## cubic Mo2Ta [Fd-3m]
PET-OMAD-S (machine-learned potential) results
polycrystalline shear modulus in the Voigt-Reuss-Hill approximation: 59.16 GPa
E_VRH: 163.6 GPa
c11: 300.7 GPa
c12: 197.3 GPa
c44: 64.71 GPa
max. Γ phonon freq. (computed cell): 370.8 cm-1

## monoclinic ditantalum pentoxide [C2/m]
r2SCAN meta-GGA results
remark: doubtful: two programs disagree under PBEsol
atomic volume: 17 Å3/atom
expt.: Ta2O5 (Pmmm): volume 12.73 Å³/atom (diffraction)

## orthorhombic Al3Ir [Cmcm]
DFT (PBEsol) results
density of states N(E) averaged over approximately EF ± 0.4 eV: 0.227 states/eV per atom

## hexagonal Ge3Hf3Zr2 [P63/mcm], gallium on the germanium site, 1 in 12
HSE06 hybrid DFT results
density of states N(E) averaged over approximately EF ± 0.4 eV: 0.372 states/eV per atom

## TiMo3S7Se [Pm], neutral Mo vacancy (next to 4 S and 2 Se), 24-atom cell
TM results
remark: doubtful: the cell, or its vacuum, may be too small for this result
density of states N(E) averaged over approximately EF ± 0.4 eV: 0.473 states/eV per atom

## Ni2AgAl3 [P3m1]
HSE06 hybrid DFT results
theoretical energy gap: 0.0 eV

## orthorhombic AgCu9 [Cmmm]
DFT (PBEsol) results
density of states N(E) averaged over approximately EF ± 0.2 eV: 0.304 states/eV per atom
polycrystalline shear modulus in the Voigt-Reuss-Hill approximation: 54.78 GPa
E_VRH: 147.6 GPa
Poisson's ratio (Hill): 0.347
longitudinal wave speed cL in a polycrystal: 4.960 km s⁻¹
polycrystalline transverse sound velocity: 2.402 km s⁻¹

## monoclinic Ge2NiZr2 [C2/m], iron on the nickel site, 1 in 6
r2SCAN meta-GGA results
substitutional energy: 1.2 eV

## trigonal P2Sb2Ti3Zr [P3m1], neutral antisite titanium on the antimony sublattice (next to 6 Ti), 32-atom cell, from the pure elements
PET-MAD-S 1.6 (machine-learned potential) results
ΔEf: 3.2 eV

## tetragonal Ge2MnO7Sr2 [P-421m], sulfur on the oxygen site (site 2 of 3), 1 in 28
DFT (PBEsol) results
total magnetic moment per cell: 20 Bohr magnetons
maximum spin magnetic moment on a single atom: 4.051 Bohr magnetons

## orthorhombic Pb8S3Se3Te2 [F222]
HSE06 hybrid DFT results
average bond length from S to its 6 closest atoms: 3.081 Å

## SrAg2Te2 [I4/mmm], (100) surface, 8.4 Å film
HISS results
E_vac − E_CBM: 3.4 eV

## tetragonal strontium molybdate(VI), magnesium on the strontium site, 1 in 4
HSE06 hybrid DFT results
theoretical largest gap near EF: 5.293 eV
theoretical ε(lowest unoccupied) − ε(highest occupied): 5.293 eV

## trigonal ordered Hf0.5Ti1.5Al [P-3m1], lead on the aluminum site, 1 in 12
r²SCAN+rVV10 results
substitutional energy: 0.7 eV

## rhombohedral ordered W0.625Mo0.375 [R32], (10-10) surface, 4.1 Å film
HISS results
density of states N(E) averaged over approximately EF ± 0.2 eV: 0.693 states/eV per atom

## SnF3 [Fm-3m], (001) surface, 4.3 Å film
r2SCAN meta-GGA results
E_vac − E_CBM: 4.7 eV